Simulation summary

Al2NbHf5C4 (P3m1)
functional: r²SCAN
volume: 14.9 Å3/atom

ZrSrTeO6 (P312)
functional: MACE-MPA-0 (machine-learned potential)
volume: 15.6 Å3/atom

InCu2Ni2Pd (P3m1)
functional: SevenNet-l3i5 (machine-learned potential)
volume: 13.6 Å3/atom

Bi2CdO6 (P-31m), at 7.5 GPa
functional: GGA-PBEsol
volume: 13.2 Å3/atom
measured: Bi2CdO6 (P321) at ambient pressure: volume 13.93 Å³/atom (diffraction)

RhAg3Cu4 (P2/m), +0.8% biaxial strain in the (001) plane
functional: PET-OMAD-S (machine-learned potential)
volume: 13.9 Å3/atom

Hg5STe4 (Imm2), +1% biaxial strain in the (010) plane
functional: Stillinger-Weber (force field)
volume: 32.0 Å3/atom

Sn2C5Si (Pmm2)
functional: GGA-PBEsol
volume: 12.5 Å3/atom

C5H16N2O10P2 (P-1), at 0.5 GPa
functional: r2SCAN+D3(BJ)
volume: 8.2 Å3/atom
measured: C5H16N2O10P2 (P-1) at ambient pressure: volume 8.76 Å³/atom (193 K, diffraction)

Sn2Ge3SSe4 (R3m), -1.2% biaxial strain in the (10-10) plane
functional: r²SCAN
volume: 24.5 Å3/atom

C8H4Cl2N2 (C2/c)
functional: r2SCAN+D3(BJ)
volume: 12.0 Å3/atom
measured: volume 12.25 Å³/atom (120 K, diffraction)

NiCoRuV (Pmmm)
functional: GGA-PBEsol
volume: 11.5 Å3/atom

SnCdK2I6 (R3), -1% biaxial strain in the (0001) plane
functional: r²SCAN
volume: 42.6 Å3/atom

In2Ga2B2AsSb5 (Pmm2), at 1.5 GPa
functional: r²SCAN
volume: 25.1 Å3/atom

AuCu5Co4Hf6 (Amm2), at 16 GPa
functional: HSE06
volume: 14.4 Å3/atom

Pd3La (P63/mmc)
functional: LDA
volume: 17.5 Å3/atom
measured: Pd3La (Pm-3m): volume 18.98 Å³/atom (diffraction)

L12-ordered Pt3Co, -0.75% uniaxial strain along [110]
functional: BEEF-vdW
volume: 14.9 Å3/atom
measured: unstrained Pt3Co (Pm-3m): volume 14.06 Å³/atom (diffraction)